First-principles data

| Formula | Symmetry | Case | Functional | Remark | Result | lab value |
|---|---|---|---|---|---|---|
| orthorhombic Sr2MgZn | Cmmm | - | MS-PBEl | - | volume per atom 34.3 Å^3/atom | - |
| orthorhombic SrF2 | Pnma | - | GGA-PBEsol | - | volume per atom 14.5 Å^3/atom | SrF2 (Fm-3m): volume 15.54 Å³/atom (diffraction) |
| rhombohedral Ga3PO7 | R3m | - | GGA-PBEsol | doubtful | 300 K lattice thermal conductivity (LTC) transverse to the c axis 6.686 W/m-K; isotopically pure lattice thermal conductivity κ_pure at 300 K, averaged over x, y and z 6.647 W/m-K | - |
| tetragonal MnGaSn | I4mm | +1% (001) biaxial strain | HSE | - | calculated energy band gap 0.00 eV | - |
| orthorhombic SrMgAuSi2 | F222 | - | LDA (VWN) | - | N(E) within ~0.4 eV of EF 0.241 states/eV per atom | - |
| triclinic TiBrCl2 | P1 | - | rVV10 | - | calculated energy band gap 0.00 eV | - |
| rhombohedral CaIrGaSi | R3m | - | r²SCAN | - | formation energy -0.69 eV per atom | - |
| orthorhombic Al2InGaPSb3 | Amm2 | - | MACE-MPA-0 (machine-learned potential) | - | bulk modulus B0 50 GPa | - |
| monoclinic MgPbBeSnTe4 | P2/m | - | HSE | - | calculated energy band gap 0.00 eV | - |
| tetragonal SrPtGe3 | I4mm | - | GGA-PBEsol | - | calculated energy band gap 0.00 eV | band gap 0 eV (BaNiSn3 type, a metal, no gap) |
| Cd2MgS2Te | Imm2 | - | GGA-PBEsol | - | lowest zone-centre optic mode frequency (negative when imaginary) 42.22 1/cm | - |
| CuSi | Immm | at 10 GPa | HSE | - | N(E) within ~0.2 eV of EF 0.188 states/eV per atom | - |